LiGaI3 (P21/m): calculated and measured properties

Volume: calculated: PBE 36.58 Å³/atom; r2SCAN 35.3 Å³/atom; r2SCAN+rVV10 33.6 Å³/atom | experiment: 34.32 Å³/atom (diffraction)